DFT results

When FeCoPdCu (Pmmm, No. 47) ((001)-plane biaxial strain: +3%) is calculated with EAM (force field) (remark: doubtful: it relaxed to a cell whose proportions differ from the given one's by over 8%), the V/N is 12.7 Å³ per atom.

We ran PBEsol on MgCd2ZnSe4 (P3m1, No. 156) and found that its V/N is 26.1 Å³ per atom.

When B1 scandium mononitride (uniaxially strained by +1% along [001]) is calculated with MACE-MPA-0+D3(BJ) (machine-learned potential), the strain energy is 1.333 meV atom⁻¹ and the uniaxial normal stress (compression negative) is 3.739 GPa.

We ran r²SCAN on rock-salt indium(III) antimonide ((001)-plane biaxial strain: +1.5%) and found that its frequency of the lowest Γ-point optical mode (negative values denote imaginary frequencies) is 82.14 cm⁻¹.

We ran PBE on In7GaP4As4 (Pmm2, No. 25) and found that its formation energy per atom is -0.24 eV/atom.

We ran rev-vdW-DF2 on orthorhombic germanium monotelluride and found that its total energy with respect to the NaCl-type structure is -2.25 meV atom⁻¹.

We ran PBE on a sheet of Tl2Ga2SeSTe2 (remark: doubtful) and found that its ionization potential is 5.11 eV.

When Al6PN5 (P31m, No. 157) is calculated with PBEsol, the shear modulus (VRH average) is 95.84 GPa, the polycrystalline Young's modulus (Hill) is 242.3 GPa, the elastic stiffness coefficient c11 is 310.9 GPa, the elastic stiffness coefficient c12 is 118.9 GPa and the elastic stiffness coefficient c13 is 91.54 GPa.

We ran CHGNet 0.3.0 (machine-learned potential) on InGaSc2N4 (R3m, No. 160) ((0001)-plane biaxial strain: +3%) and found that its V/N is 14.6 Å³ per atom.

When GaAl5N6 (R3, No. 146) is calculated with SevenNet-l3i5 (machine-learned potential), the B0 is 192 GPa.

When ZnZrI6 (R3, No. 146) (+4.5% shear deformation between [11-20] and [1-100]) is calculated with LDA (VWN), the calculated bandgap energy is 1.24 eV.

We ran PBEsol on ScGaO3 (R3c, No. 161) (cell parameters taken from InGaO3) and found that its electron effective mass m* is 0.46 mₑ.

We ran PET-OMAD-S (machine-learned potential) on In7P5As2 (C2, No. 5) (C2 atomic arrangement with 52% mixed pairs) and found that its V/N is 26.2 Å³ per atom.

We ran PBE on zinc-blende InP (F-43m) (+2% biaxial strain in the (001) plane) and found that its V/N is 26.9 Å³ per atom. Experiment gives unstrained InP (F-43m) a volume of 25.41 Å³/atom (diffraction).

When CsCuBr3 (cesium copper tribromide) (C222_1, No. 20) is calculated with r²SCAN, the lattice constant a is 7.696 Å, the unit-cell parameter b is 12.82 Å, the unit-cell parameter c is 12.72 Å, the crystal density is 4.616 g/cm³, the average distance from each atom to its closest neighbor is 2.668 Å and the shortest Cu–X distance (X in the first shell) is 2.370 Å. Measurements on CsCuBr3 (C2221) find a = 7.666, b = 12.776, c = 12.653 Å (diffraction, on the paper's own axes).

When V3TaNb2C6 (P-6, No. 174) (+1.2% shear deformation between [11-20] and [1-100]) is calculated with PBEsol, the calculated bandgap energy is 0.00 eV.

We ran EAM (force field) on Mo3Ag (Pm-3n, No. 223) and found that its shear modulus (VRH average) is 113.5 GPa, its polycrystalline Young's modulus (Hill) is 295.8 GPa, its elastic stiffness coefficient c11 is 440.2 GPa, its elastic stiffness coefficient c12 is 154.1 GPa, its elastic stiffness coefficient c44 is 97.21 GPa and its polycrystalline Poisson's ratio ν (Hill average) is 0.302.

When HfTiZr2O8 (P-42m, No. 111) (uniaxially strained by -2% along [001]) is calculated with optB88-vdW, the strain energy is 4.747 meV atom⁻¹ and the uniaxial normal stress (compression negative) is -6.714 GPa.

When naquite (iron monosilicide) is calculated with PBE, the shear modulus (VRH average) is 139.5 GPa, the polycrystalline Young's modulus (Hill) is 345.1 GPa, the elastic stiffness coefficient c11 is 380.0 GPa, the elastic stiffness coefficient c12 is 137.3 GPa and the elastic stiffness coefficient c44 is 153.1 GPa. Experiment gives FeSi (P213) a shear modulus of 116.5 GPa (ultrasonic interferometry with synchrotron X-rays), a Young's modulus of 310 GPa, a C11 of 316.7 GPa (single crystal, 300 K), a C12 of 112.9 GPa (single crystal, 292.8 K, ultrasonic pulse-echo) and a C44 of 125.2 GPa (single crystal, 300 K).

When hexagonal boron nitride (uniaxially strained by +2% along [1-100]) is calculated with GW (G0W0@PBE), the calculated minimum direct band gap is 5.013 eV. As measured, BN (hexagonal layered, P63/mmc) has a smallest direct gap of 6.36 eV (film, 300 K, photocurrent excitation spectroscopy).

We ran PBE on MgHg2Te3 (I-4m2, No. 119) (uniaxially strained by -0.8% along [110]) (remark: doubtful: the gap is so narrow that the bands may be crossed or inverted) and found that its calculated minimum direct band gap is 0.145 eV.

When In4PBi3 (Amm2, No. 38) (uniaxially strained by +0.5% along [010]) is calculated with MACE-MPA-0 (machine-learned potential), the strain energy is 0.053 meV atom⁻¹ and the uniaxial normal stress (compression negative) is 0.121 GPa.

We ran PBEsol on ScAlN2 (P-3m1, No. 164) ((0001)-plane biaxial strain: +1.5%) and found that its lattice constant a is 3.067 Å, its unit-cell parameter c is 14.73 Å, its crystal density is 4.149 g/cm³, its average distance from each atom to its closest neighbor is 2.144 Å, its shortest N–X distance (X in the first shell) is 2.095 Å and its maximum first-shell bond length around nitrogen is 2.204 Å.

We ran rVV10 on HfTiV2O8 (P2, No. 3) and found that its magnetic moment per atom is 0.17 Bohr magnetons per atom.

We ran PBEsol on CaHg2Bi2 (P-3m1, No. 164) and found that its formation energy per atom is -0.30 eV/atom.

When CrVO3 (R32, No. 155) (+2% (0001) biaxial strain, out-of-plane dimension fixed) is calculated with PBE, the maximum local spin moment is 2.685 μ_B, the strain energy is 8.717 meV atom⁻¹ and the mean biaxial stress (tension positive) is 7.402 GPa.

When ScGe2SbTe5 (P3m1, No. 156) ((0001)-plane biaxial strain: +0.5%) is calculated with rev-vdW-DF2, the electron effective mass m* is 0.26 mₑ.

When Cu2ZnHfS4 (I-4, No. 82) is calculated with revTPSS (remark: doubtful), the hole effective mass (harmonic mean over directions) is 0.830 mₑ.

We ran PBE on Ti4FeIr2Ni (R-3m) (remark: doubtful: it includes the strain energy of another functional's geometry) and found that its formation energy per atom is -0.63 eV/atom.

We ran PBE on Ti2GeSi3 (C2) and found that its density of states within about 0.2 eV of the Fermi energy is 0.368 states/eV per atom.

When Ni2PI (Pmn2_1, No. 31) is calculated with WC (remark: doubtful: it includes the strain energy of another functional's geometry), the formation energy per atom is -0.18 eV/atom.

We ran PBE on ReSSe (P-6m2, No. 187) and found that its density of states within about 0.2 eV of the Fermi energy is 0.818 states/eV per atom.